Calculated properties

Task: estimate the r²SCAN result for ZnMoN2 (11-20) (No. 194) (thickness t = 4.3 Å).
Answer: mean nearest-neighbour distance 1.883 Å, separation of the film's two opposite outermost atomic planes 3.239 Å and min. internuclear distance 1.836 Å

Task: estimate the GGA-PBEsol result for the Mg(In) defect (site 3 of 5) in Ca3In12Sn (No. 123) (1 of 24 replaced).
Answer: N(E) within ~0.4 eV of EF 0.478 states/eV per atom

Task: estimate the GGA-PBEsol result for a thin film exposing the (10-10) face of Ca2MgRh3 (approximately 10 Å thick, indexed in the ordered unit cell, with Ba on the outermost Ca sites).
Answer: vacuum work function 2.20 eV

Q: What does mTASK give for a sheet of ZrSn2S6 (P-31m) (2 layers)?
A: The calculated minimum direct energy gap is 1.970 eV.

Task: estimate the r²SCAN result for inverse Heusler Mn2CoAl (F-43m).
Answer: magnetic moment per atom 1.95 μB/atom
Experiment gives it a saturation moment per atom of 0.515 μB (polycrystal, 5 K, SQUID VSM magnetisation).

Q: What does r²SCAN give for BaInGe (11-20) (No. 156) (thickness t = 11.4 Å)?
A: The surface energy is 0.62 J/m^2.

Q: What does B1WC give for B substituting for Sb (site 1 of 2) in GeSb2Te4 (R3m) (1 in 8) (remark: doubtful)?
A: The calculated largest energy gap near the Fermi level is 0.474 eV and the calculated E_gap (HOMO-LUMO) is 0.474 eV.

Q: What does GGA-PBEsol give for a thin film exposing the (100) face of CuZn2Al (approximately 9 Å thick, indexed in the ordered unit cell, with In on the outermost Al sites)?
A: The vacuum work function is 4.27 eV.

Task: estimate the r2SCAN+D4 result for the V(C)^0 defect in a sheet of CBiO3 (simulation box of 40 atoms) (remark: doubtful).
Answer: vacuum work function 5.06 eV

Q: What does OFR2 give for Ba2SrCa (No. 99)?
A: The N(E) within ~0.2 eV of EF is 1.262 states/eV per atom and the average Fermi velocity is 2.081 10⁵ m/s.

Q: What does SevenNet-0 (machine-learned potential) give for SrCa2Al (110) (No. 123) (thickness t = 5.3 Å)?
A: The surface energy is 0.27 J/m^2.

Q: What does rMS-RPBEl give for the V(Ge)^0 defect (next to 4 Si) in Ge3Si2C (No. 119) (54-atom cell, chemical potentials of the pure elements) (remark: doubtful: it includes the strain energy of another functional's geometry)?
A: The formation enthalpy is 1.74 eV.

Q: What does HSE12 give for Nb4SeS7 (No. 156)?
A: The N(E) within ~0.4 eV of EF is 0.401 states/eV per atom.

Task: estimate the r2SCAN+D3(BJ)-ATM result for TiPd12Sn3 (No. 123).
Answer: N(E) within ~0.4 eV of EF 0.285 states/eV per atom

Task: estimate the LDA result for Sc6Ga2N (Fm-3m) (remark: doubtful: it includes the strain energy of another functional's geometry).
Answer: heat of formation -0.91 eV atom⁻¹

Q: What does GGA-PBEsol give for the Zn(Cd)^0 defect in ZnCd3Se4 (No. 215) (32-atom cell, chemical potentials of the pure elements)?
A: The formation enthalpy is -0.15 eV.